Computed values

With MACE-MPA-0 (machine-learned potential), we obtain for Si2GeSn in R3m (-3.6% biaxial strain in the (0001) plane) a volume per atom of 23.3 Å³ per atom.
Calculations on PbSi4C5 in R3m (-3.6% biaxial strain in the (0001) plane, other dimensions held) with DFT-r2SCAN (remark: doubtful: the gap is so narrow that the bands may be inverted) yield a reciprocal of the direction-averaged inverse hole effective mass of 0.587 m_e.
With DFT (LDA), we obtain for cubic LiNiGa2 in #225 an enthalpy of formation of -0.45 eV atom⁻¹.
Calculations on tetragonal Ga3P2As in #119 with DFT (LDA) yield a shear modulus (VRH average) of 52.24 GPa, an E_VRH of 130.0 GPa, a C11 of 164.0 GPa, a C12 of 30.00 GPa and a C13 of 60.37 GPa.
Calculations on orthorhombic W3MoS8 in #44 with PET-MAD-S 1.6+D3(BJ) (machine-learned potential) yield a volume per atom of 17.9 Å³ per atom.
Calculations on tetragonal CdHgTe2 in #115 (-1% uniaxial strain along [100]) with PET-MAD-S 1.6 (machine-learned potential) yield a volume per atom of 35.3 Å³ per atom.
As measured, MgGeO3 (R-3) has a volume of 9.67 Å³/atom (diffraction). With SevenNet-0 (machine-learned potential), we obtain for ilmenite-type magnesium metagermanate in #148 a volume per atom of 10.1 Å³ per atom.
With SevenNet-l3i5 (machine-learned potential), we obtain for Ta2S5 in Cmmm an enthalpy of formation of -0.68 eV atom⁻¹.
Calculations on hexagonal Ce2NiSi3 in #187 (-1.5% uniaxial strain along [11-20]) with DFT-PBEsol yield a strain energy Es of 1.650 meV atom⁻¹ and a uniaxial stress (tension positive) of -1.859 GPa.
With PET-OMAD-S (machine-learned potential), we obtain for tetragonal CaHf2W2S6 in #123 (remark: without LO-TO splitting) a maximum zone-center phonon frequency (no LO-TO splitting) of 395 cm-1.
With rev-vdW-DF2, we obtain for Sn in Fmmm a mean density of states in a window of roughly ±0.4 eV centred on EF of 0.548 states/eV per atom.
With DFT-PBE, we obtain for monoclinic Cd3ZnSSe3 in #8 (+2% biaxial strain in the (001) plane) a volume per atom of 28.0 Å³ per atom.
Calculations on delafossite AuAlO2 in #166 with GW (G0W0@PBE) yield a computed energy band gap of 1.57 eV.
With DFT-PBE, we obtain for tetragonal BaSrTi2O6 (BST50) in #123 (-0.5% uniaxial strain along [001]) (remark: doubtful) a reciprocal of the direction-averaged inverse hole effective mass of 1.206 m_e.
With DFT-PBEsol, we obtain for orthorhombic NbCrN2 in #25 (+2.4% uniaxial strain along [001], other dimensions held) a mean nearest-neighbour (NN) spacing of 2.115 Å, a shortest bond length from N to its first coordination sphere of 2.099 Å and a d_max from N to its first coordination shell of 2.181 Å.
Calculations on Tl in P63/mmc with DFT-PBE yield a basal-plane ρλ of 13.49 10⁻¹⁶ Ω m² and a bulk resistivity × MFP, c direction of 9.101 10⁻¹⁶ Ω m².
With DFT-PBE, we obtain for monoclinic La3LuO6 in #8 a ρ_calc of 7.225 g/cm3, a mean nearest-neighbour (NN) spacing of 2.301 Å, a lattice parameter along the a axis of 13.68 Å, a b-axis lattice constant of 3.938 Å, a length of lattice vector c of 6.552 Å and a lattice angle β of the conventional cell of 116.4 degrees.
Calculations on tetragonal TaSbSe5 in #107 with DFT-PBE yield a mean density of states in a window of roughly ±0.2 eV centred on EF of 0.435 states/eV per atom.
Calculations on tetragonal SiPt in #119 (on the lattice of SiSn) with DFT (LDA) yield a mean density of states in a window of roughly ±0.2 eV centred on EF of 0.624 states/eV per atom and an average Fermi velocity of 6.198 10⁵ m/s.
With DFT (LDA), we obtain for a sheet of GeSb2S4 (-1% biaxial strain in its plane) (remark: doubtful: the gap is so narrow that the bands may be crossed or inverted) a computed energy band gap of 0.13 eV.
With DFT-r2SCAN, we obtain for trigonal In2AlAs3 in #156 (remark: doubtful: it includes the strain energy of another functional's geometry) an enthalpy of formation of -0.44 eV atom⁻¹.
With optB88-vdW, we obtain for rhombohedral CaCN2 (calcium cyanamide) in #166 an electron band mass of 0.61 m_e.
With HSE06@PBE, we obtain for rhombohedral ZnSiN2 (zinc silicon nitride) in #160 a computed energy band gap of 2.20 eV.
With SevenNet-0 (machine-learned potential), we obtain for orthorhombic PtPdGe2 in #31 (+2% uniaxial strain along [100]) a strain energy Es of 0.773 meV atom⁻¹ and a uniaxial stress (tension positive) of 0.745 GPa.